Ni3Ge4 (space group C2/m) by r2SCAN => ρ<sub>calc</sub> 7.88 g/cm³, energy relative to competing phases 37 meV per atom, atomisation energy per atom 4.40 eV/atom, electronic density of states at the Fermi level N(E<sub>F</sub>) 0.41 per eV per atom
HgZn2Te3 (space group Cc) by r2SCAN with spin-orbit coupling => r²SCAN linear spin-splitting constant α<sub>CBM</sub> 0.07 eV Å, Rashba character of the spin texture around the conduction band minimum in r²SCAN 14 %, r²SCAN single-axis weight of the spin polarisation at the bottom of the conduction band 77 %, overall proportion of CBM spin polarization along one axis from r2SCAN 77 %, valence-band-edge valley splitting calculated with r²SCAN 0.000 meV
LaZrSbO<sub>6</sub> (space group P312, #149) by r2SCANh => calculated min. direct gap 4.93 eV, calculated SOC-corrected band gap 4.93 eV, ρ<sub>calc</sub> 5.72 g/cm³, energy relative to competing phases 50 meV per atom
yavapaiite-type SrGe(PO<sub>4</sub>)<sub>2</sub> (space group C2/m, #12), (11-2) surface by r2SCAN => ionization potential (IP) 7.7 eV
ZnAs (space group Pbca) by Boltzmann equation in r2SCAN => relative coherence contribution to the lattice thermal conductivity at 300 K (BTE, r2SCAN) 6.23 %, r2SCAN Boltzmann-transport lattice thermal conductivity anisotropy (highest/lowest direction) at 300 K 1.24, 300 K lattice thermal conductivity (LTC) in the lowest-κ direction from r2SCAN Boltzmann transport calculations 2.87 W/m·K, mean relative spectral width of the phonon modes at 300 K from Boltzmann transport theory at the r²SCAN level 3.89 %, orientationally averaged κ<sub>lat</sub> at 300 K from r2SCAN 3.3 W/m·K [lab value: thermal conductivity 2 W/(m K) (295 K, total conductivity measured at 2-400 K)]
PaN (space group Fm-3m) by r2SCAN => formation energy -1.8 eV/atom
bismuth nickel manganese oxide (space group C2/c, #15) by Boltzmann equation in r2SCAN+U (remark: without scattering by spins) => κ<sub>L</sub>,max/κ<sub>L</sub>,min at 300 K from the r²SCAN+U phonon BTE 1.07, lattice thermal conductivity along the least conductive direction at 300 K (BTE, r2SCAN+U) 2.41 W/m·K, mean phonon thermal conductivity κ<sub>ph</sub> at 300 K calculated using r2SCAN with a Hubbard U correction 2.49 W/m·K
Mn<sub>3</sub>CoB<sub>4</sub> (space group Pm, #6) by r2SCAN => intermediate-to-maximum principal plasma frequency ratio 0.95, solar absorptivity of a planar surface 43 %, daylight transmittance at a film thickness of 10 nm 19.8 %, LSPR quality factor −ε′/ε″ (λ = 555 nm) 0.07, reflectance at 555 nm 56 %, polarization contrast in reflectance at 555 nm 10 points
CaCrF<sub>5</sub> (space group C2/c, #15), temperature: 300 by r2SCAN+U => Γ<sub>4ph</sub>/Γ<sub>total</sub> of heat-carrying phonons at 300 K (r2SCAN+U, BTE) 30.6 %, phonon mean free path at 50% cumulative lattice thermal conductivity at 300 K (BTE, r2SCAN+U) 3.0 nm
HgBeS2 (space group I-42d), (102) surface by r2SCAN+rVV10 => E<sub>surf</sub> 0.6 J/m²
VSbO<sub>5</sub> (space group Cc, #9) by r2SCANh => calculated E<sub>gap</sub> 3.4 eV
Ti<sub>4</sub>WIr<sub>3</sub> (space group Im-3m, #229) by PBEsol => atomic volume 15 Å3/atom
Sr3As4 (space group Fdd2) by r2SCAN, static, by perturbation theory => zero-frequency NLO coefficient d for co-polarized fields, maximized over direction 43.15 pm/V, static powder SHG coefficient 31.18 pm/V
ordered Mg<sub>0.75</sub>Zn<sub>0.25</sub>S (space group P-43m, #215), temperature: 600 by r2SCAN => lattice thermal conductivity along the c axis at 600 K (BTE, r2SCAN) 7.98 W/m·K
LuPtSi (space group Pnma, #62) by r2SCAN => elastic shear modulus 72 GPa, E-modulus 186 GPa
Li<sub>2</sub>CdI<sub>4</sub> (space group I-42m, #121), start: r²SCAN by GW (G0W0 from r2SCAN) => calculated E<sub>gap</sub> 5.0 eV